{"formula": "Rb2PdH2", "sg": "I4/mmm", "xc": "PBEsol", "Debye temperature from elastic constants [K]": 166.9}
{"formula": "SrIr2CuGa4", "sg": "R-3m", "case": "(11-20) surface, 10.6 Å film", "xc": "BEEF-vdW", "electronic DOS in a window of about ±0.2 eV centered on the Fermi energy [states/eV per atom]": 0.479}
{"formula": "Mn3Ge", "sg": "#223", "xc": "LDA", "remark": "doubtful", "volume [Å^3/atom]": 10.9}
{"formula": "ScZrCu4Ga2", "sg": "P-6m2", "case": "(11-20) surface, 8.3 Å film", "xc": "HSE06", "theoretical electronic band gap [eV]": 0.00}
{"formula": "Mn3P", "sg": "#63", "case": "(001) face, thickness t = 3.4 Å", "xc": "r2SCAN+rVV10", "remark": "not the ground state", "net magnetization [μB per atom]": 2.95}
{"formula": "U2Co3Ge", "sg": "P63/mmc", "expt.": "a = 5.203, c = 7.687 Å (polycrystal, powder X-ray diffraction)", "xc": "PBEsol", "lattice parameter a [Å]": 5.085, "c-axis length [Å]": 7.515, "crystal density [g/cm3]": 14.32, "mean nearest-neighbour (NN) spacing [Å]": 2.483, "average distance between U and its 16 nearest neighbours [Å]": 2.919}
{"formula": "Ba2ZnAsSb", "sg": "#11", "case": "(100) face, thickness t = 14.9 Å", "xc": "HISS", "VBM depth below vacuum [eV]": 3.48}
{"formula": "Co", "sg": "#191", "expt.": "Co (Fm-3m): volume 11.13 Å³/atom (diffraction)", "xc": "PET-OMat-S (machine-learned potential)", "volume [Å^3/atom]": 11.0}